{"compound": "alpha-titanium(II) oxide", "space_group": "C2/m", "system": "ε_biax = +2% in the (001) plane", "method": "PBE", "D(E) averaged from about 0.2 eV below to about 0.2 eV above EF [states/eV per atom]": 0.339}
{"compound": "Ni3Zn4", "space_group": "C2/m", "method": "PBEsol", "D(E) averaged from about 0.2 eV below to about 0.2 eV above EF [states/eV per atom]": 0.522}
{"compound": "SbGaP₂", "space_group": "P4̄m2", "method": "r2SCAN", "D(E) averaged from about 0.2 eV below to about 0.2 eV above EF [states/eV per atom]": 0.428, "average vF [10⁵ m/s]": 5.584}
{"compound": "BePbN₂", "space_group": "P6̄m2", "method": "PBE+D3(BJ)", "remark": "doubtful", "D(E) averaged from about 0.2 eV below to about 0.2 eV above EF [states/eV per atom]": 0.263}
{"compound": "IrPtCoAl₃", "space_group": "P4mm", "system": "uniaxial [100] strain of +1.6%, laterally clamped", "method": "LDA", "D(E) averaged from about 0.2 eV below to about 0.2 eV above EF [states/eV per atom]": 0.404}
{"compound": "SbVP₂I₂", "space_group": "P6̄m2", "method": "LDA", "D(E) averaged from about 0.2 eV below to about 0.2 eV above EF [states/eV per atom]": 0.579}
{"compound": "Re₂ZnAl", "space_group": "P4/mmm", "method": "PBEsol", "D(E) averaged from about 0.2 eV below to about 0.2 eV above EF [states/eV per atom]": 0.925, "average vF [10⁵ m/s]": 5.334}
{"compound": "PtNi3Cu2Al4", "space_group": "P3m1", "system": "-0.5% biaxial strain in the (10-10) plane", "method": "PW91", "D(E) averaged from about 0.2 eV below to about 0.2 eV above EF [states/eV per atom]": 0.520, "E_strain [meV atom⁻¹]": 0.469, "mean in-plane normal stress in the tension-positive convention [GPa]": -1.147}
{"compound": "PbFeO₃", "space_group": "Pm3̄m", "method": "PBE", "D(E) averaged from about 0.2 eV below to about 0.2 eV above EF [states/eV per atom]": 0.291, "DOS spin polarization near EF [%]": -10.76, "highest spin magnetic moment among all atomic sites [μ_B]": 2.745, "measured": "PbFeO3 (charge-ordered orthorhombic perovskite superstructure, Cmcm): ordered moment 3.8 μB (for Fe, 2 K, neutron powder diffraction)"}
{"compound": "SrPbRu2O6", "space_group": "I-42m", "method": "PBEsol", "D(E) averaged from about 0.2 eV below to about 0.2 eV above EF [states/eV per atom]": 0.531, "DOS spin polarization near EF [%]": -28.17, "highest spin magnetic moment among all atomic sites [μ_B]": 0.923}
{"compound": "Ba2TiTaO6", "space_group": "P4/mmm", "system": "+1% biaxial strain in the (100) plane", "method": "PBEsol", "D(E) averaged from about 0.2 eV below to about 0.2 eV above EF [states/eV per atom]": 0.240}
{"compound": "Ti2NbMoSi4", "space_group": "Pmm2", "method": "MS2", "D(E) averaged from about 0.2 eV below to about 0.2 eV above EF [states/eV per atom]": 0.464}
{"compound": "TaNbAsP", "space_group": "Imm2", "system": "ε_biax = -1.2% in the (010) plane", "method": "optB86b-vdW", "D(E) averaged from about 0.2 eV below to about 0.2 eV above EF [states/eV per atom]": 0.170, "average vF [10⁵ m/s]": 3.473, "E_strain [meV atom⁻¹]": 4.056, "mean in-plane normal stress in the tension-positive convention [GPa]": -3.294}
{"compound": "FePt2Ni4", "space_group": "R-3m", "method": "LDA", "D(E) averaged from about 0.2 eV below to about 0.2 eV above EF [states/eV per atom]": 1.477, "DOS spin polarization near EF [%]": -69.74, "highest spin magnetic moment among all atomic sites [μ_B]": 2.800}
{"compound": "WP", "space_group": "I41md", "system": "+1% uniaxial strain along [100]", "method": "PBEsol", "D(E) averaged from about 0.2 eV below to about 0.2 eV above EF [states/eV per atom]": 0.526, "average vF [10⁵ m/s]": 4.836, "E_strain [meV atom⁻¹]": 1.259, "σ (uniaxial, tension positive) [GPa]": 2.904}
{"compound": "InAl₂P₃", "space_group": "P3m1", "method": "rVV10", "remark": "doubtful", "D(E) averaged from about 0.2 eV below to about 0.2 eV above EF [states/eV per atom]": 0.351}